Computed values

Within PBEsol, Ge2 Nb1 Re1 Si2 (Cm, monoclinic) is found to have an electronic density of states near the Fermi level (within about 0.2 eV) of 0.243 states/eV per atom.
L21 Cu2CoSn (at 2 gigapascals) was studied in r2SCAN (remark: doubtful: the run may have ended in a false, metastable or unconverged electronic or spin state), where its total magnetic moment per atom equals 0.36 Bohr magnetons per atom.
MnHg (Pm-3m) (on the lattice of MnZn) was studied in PET-OMat-S (machine-learned potential), where its stiffness matrix element C11 equals 359.8 GPa, its stiffness matrix element C12 equals 369.5 GPa and its stiffness matrix element C44 equals 173.3 GPa.
Within PBEsol, BaGa2As2 (P21/c) (-3% biaxial strain in the (010) plane) is found to have a V/N of 24.4 Å^3/atom. When unstrained BaGa2As2 (P21/c) is measured, the volume is 25.62 Å³/atom (200 K, diffraction).
Within WC, willemite-II silicon nitride (I-43d, cubic) (at 8 gigapascals) (remark: without LO-TO splitting) is found to have an ω_max(Γ) of 956 1/cm. As measured, Si3N4 (P63/m) at ambient pressure has a highest zone-centre phonon of 1047 cm⁻¹ (Raman).
Within LDA, Co1 Ge4 Ni2 Pd1 (Pm, monoclinic) (remark: doubtful: the average over energy may be far from the value at the Fermi level itself, and can even change the other way) is found to have an electronic density of states near the Fermi level (within about 0.2 eV) of 0.320 states/eV per atom.
GaS (P63/mmc) (started as NiAs type) was studied in PBE+D3(BJ), where its electronic density of states near the Fermi level (within about 0.2 eV) equals 0.284 states/eV per atom, its avg. Fermi velocity v_F equals 8.331 10⁵ m/s and its relative energy vs. the P63/mmc polymorph equals 246.6 meV/atom.
Within MACE-MPA-0 (machine-learned potential), Ag1 Li2 P1 (P63/mmc, hexagonal) is found to have a compression modulus of 53 GPa.
Within LDA, a sheet of CrMoO6 (-1% biaxial strain in its plane) is found to have a direction-averaged hole mass m_h (harmonic mean) of 0.996 m₀, a strain-induced change in total energy of 1.437 meV/atom and an avg. in-plane σ_2D (tension > 0) of -1.404 N/m.
Within PBEsol, orthorhombic lead chloride is found to have a lowest ω_opt(Γ) (< 0 if imaginary) of 26.43 1/cm, a mean high-frequency relative permittivity of 5.211 and a long-wavelength index of refraction (isotropic average) of 2.283. As measured, it has an electronic permittivity of 4.5 (square of refractive index) and a refractive index of 2.2172 (cotunnite, at 589 nm, anisotropic crystal).
CuGaW2O8 (P2) (+0.75% shear strain between [001] and [010]) was studied in HSE06, where its theoretical minimum direct band gap equals 1.370 eV.
Within vdW-DF-C09, In4Ga2NSb5 (P3m1) is found to have an electronic density of states near the Fermi level (within about 0.4 eV) of 0.144 states/eV per atom.
Au1 Cu7 In4 (P2/m, monoclinic) was studied in MACE-MPA-0 (machine-learned potential) (remark: without LO-TO splitting), where its ω_max(Γ) equals 189 1/cm.
ordered Ge0.25Si0.75O2 (P2/m, monoclinic) was studied in r2SCAN, where its theoretical bandgap equals 4.30 eV.
Within LDA, half-Heusler LiMgP (F-43m, cubic) (+1% [110] uniaxial strain) is found to have a V/N of 17.3 Å^3/atom.
MoP (molybdenum phosphide) (Fm-3m, cubic) was studied in PET-OMat-S (machine-learned potential), where its ΔE_f equals 0.01 eV/atom.
Ga1 N2 Sn1 (R-3m, rhombohedral) (at 7.5 gigapascals) was studied in LDA, where its theoretical bandgap equals 0.00 eV.
ordered YTe0.5Se0.5 (R-3m, rhombohedral) was studied in r2SCAN, where its electronic density of states near the Fermi level (within about 0.2 eV) equals 0.398 states/eV per atom.
CoRuGeSi (Pmn21) was studied in LDA, where its D_calc equals 8.436 g/cc, its mean nearest-neighbour (NN) spacing equals 2.341 Å, its a equals 2.968 Å, its lattice parameter b equals 5.600 Å, its lattice constant c equals 6.175 Å and its average Ru-site bond length (10 nearest neighbors) equals 2.592 Å.
ordered Sr0.5Ca0.5NbO3 (Fm-3m, cubic) was studied in MACE-MPA-0 (machine-learned potential), where its isotropic shear modulus μ (Hill approximation) equals 71.30 GPa, its Young's modulus E in the Hill approximation equals 189.2 GPa, its stiffness matrix element C11 equals 356.4 GPa, its stiffness matrix element C12 equals 94.08 GPa, its stiffness matrix element C44 equals 46.24 GPa and its ν_VRH equals 0.326.
Within PBEsol, ordered Mg0.5Cd0.5S0.5Se0.5 (Pmm2, orthorhombic) (biaxially strained by -3% in the (001) plane, cell otherwise fixed) is found to have a total (electronic + ionic) dielectric constant of 7.9.
La2AgZn (P4/mmm) was studied in PBE, where its electronic density of states near the Fermi level (within about 0.2 eV) equals 1.069 states/eV per atom and its avg. Fermi velocity v_F equals 3.015 10⁵ m/s.
Cu1 Li1 O2 (C2/m, monoclinic) (at 10 gigapascals) was studied in PET-OMAD-S+D3(BJ) (machine-learned potential), where its lowest ω_opt(Γ) (< 0 if imaginary) equals 222.6 1/cm.
PdIrAl4 (P4/mmm) was studied in LDA (VWN), where its electronic density of states near the Fermi level (within about 0.2 eV) equals 0.435 states/eV per atom.
Within PBEsol, ordered Hg0.2Zn0.8Te (I-4, tetragonal) is found to have a V/N of 29.0 Å^3/atom.
Within SevenNet-l3i5 (machine-learned potential), Pd1 Si2 Ti1 (Pmc21, orthorhombic) (-1.2% [001] uniaxial strain) (remark: doubtful: it relaxed to a cell whose proportions differ from the given one's by over 8%) is found to have a strain-induced change in total energy of 0.481 meV/atom and a tension-positive uniaxial stress of -0.844 GPa.
HfSiO4 (F-43m) was studied in PW91 (remark: doubtful), where its direction-averaged hole mass m_h (harmonic mean) equals 1.905 m₀.
wurtzite InN (P63mc) (+1% biaxial strain in the (0001) plane) was studied in PBE, where its V/N equals 16.2 Å^3/atom. In experiments on unstrained InN (P63mc), the volume is 15.39 Å³/atom (diffraction).
Within HSE06@PBE, LiBeBi (P4/nmm) is found to have a theoretical bandgap of 0.83 eV.
Within GLLB-SC, As2 Ge2 Te5 (P-3m1, trigonal) (+1% [11-20] uniaxial strain) is found to have a theoretical minimum direct band gap of 0.572 eV.
Nb1 S7 Se1 W3 (Pm, monoclinic) (-2% [100] uniaxial strain) was studied in PBEsol, where its electronic density of states near the Fermi level (within about 0.4 eV) equals 0.235 states/eV per atom.
CuAu-ordered GaSb0.5As0.5 (at 4 gigapascals) was studied in PBE, where its a equals 4.144 Å, its lattice constant c equals 5.849 Å, its D_calc equals 5.556 g/cc, its mean nearest-neighbour (NN) spacing equals 2.507 Å and its average Ga-site bond length (4 nearest neighbors) equals 2.538 Å.